Computed values

InNiMg<sub>5</sub> in #123 (under biaxial strain of -0.75% in the (001) plane) was studied in r2SCAN, where its V/N equals 20.2 Å³ per atom.
Within MACE-MPA-0 (machine-learned potential), Al<sub>4</sub>RuCo<sub>2</sub> in #160 is found to have a V/N of 13.6 Å³ per atom.
Ga<sub>2</sub>S<sub>3</sub> in #8 (under uniaxial strain of -0.8% in the [001] direction) was studied in PBEsol, where its V/N equals 23.6 Å³ per atom. In experiments on unstrained Ga2S3 (Cc), the volume is 21.34 Å³/atom (294 K, diffraction).
Within r2SCAN, Cu<sub>2</sub>PtMn in #123 (pressure: 2.5 GPa) is found to have a V/N of 13.1 Å³ per atom.
InAu<sub>2</sub>Ni<sub>2</sub>Pd in #156 was studied in LDA, where its V/N equals 14.5 Å³ per atom.
Within SevenNet-0+D3(BJ) (machine-learned potential), CFN in #44 is found to have a V/N of 15.3 Å³ per atom.
CaAs in Fm-3m was studied in r2SCAN, where its V/N equals 27.0 Å³ per atom. In the lab, CaAs (P-62m) shows a volume of 26.39 Å³/atom (diffraction).
paratellurite (TeO<sub>2</sub>) (under biaxial strain of +2% in the (001) plane) was studied in PBEsol, where its V/N equals 14.9 Å³ per atom. When unstrained TeO2 (P41212) is measured, the volume is 14.70 Å³/atom (diffraction).
Within HSE06+D3(BJ), orthorhombic acetic acid (C<sub>2</sub>H<sub>4</sub>O<sub>2</sub>) is found to have a V/N of 9.3 Å³ per atom.
ScHf<sub>2</sub>Mg<sub>2</sub> in #139 was studied in r2SCAN, where its V/N equals 22.2 Å³ per atom.
Within PET-OMat-S (machine-learned potential), Sn<sub>2</sub>Ru in #140 (under uniaxial strain of -0.8% in the [100] direction) is found to have a V/N of 20.0 Å³ per atom. When unstrained Sn2Ru (I4/mcm) is measured, the volume is 19.37 Å³/atom (diffraction).
Within rSCAN, Sn<sub>2</sub>Cu in #225 is found to have a V/N of 22.2 Å³ per atom.
PtSr<sub>2</sub>CdO<sub>5</sub> in #71 was studied in r2SCAN, where its V/N equals 14.6 Å³ per atom.
Ni<sub>2</sub>AsI in #160 was studied in rev-vdW-DF2, where its V/N equals 20.0 Å³ per atom.
Within PBEsol, ZrLa in #221 is found to have a V/N of 26.7 Å³ per atom.
Within r2SCAN, In<sub>4</sub>Ag<sub>3</sub>Ni<sub>5</sub> in #156 (under uniaxial strain of +3% in the [11-20] direction) is found to have a V/N of 15.5 Å³ per atom.